Simulation summary

When RbGeCl3 (P21/m) is measured, the optical gap is 3.9 eV (powder, UV-visible absorption edge). Within HSE, RbGeCl3 (Pc) is found to have a calculated min. direct gap of 3.28 eV.
Rb2LiCuTe2 (rubidium lithium copper telluride) (P-4m2) was studied in GGA-PBE, where its calculated min. direct gap equals 0.96 eV.
CaHBO3 (P21) was studied in HSE, where its calculated min. direct gap equals 6.50 eV.
Within r²SCAN, Li3B2Cl9 (P-1) is found to have a calculated min. direct gap of 3.94 eV.
Within optB86b-vdW, SiH2F2 (Amm2) is found to have a calculated min. direct gap of 6.29 eV.
EuCO3 (P21/m) was studied in r²SCAN, where its calculated min. direct gap equals 0.74 eV.
Experiment gives CsPbF3 (Pm-3m) a density of 6 g/cm³. cubic CsPbF3 (Pm-3m) was studied in HSE, where its calculated min. direct gap equals 3.92 eV, its density equals 5.71 g/cm³ and its formation energy with respect to competing phases equals 8 meV/atom.
Within HSE, KAgS (potassium silver sulfide) (P63/mmc) is found to have a calculated min. direct gap of 1.44 eV.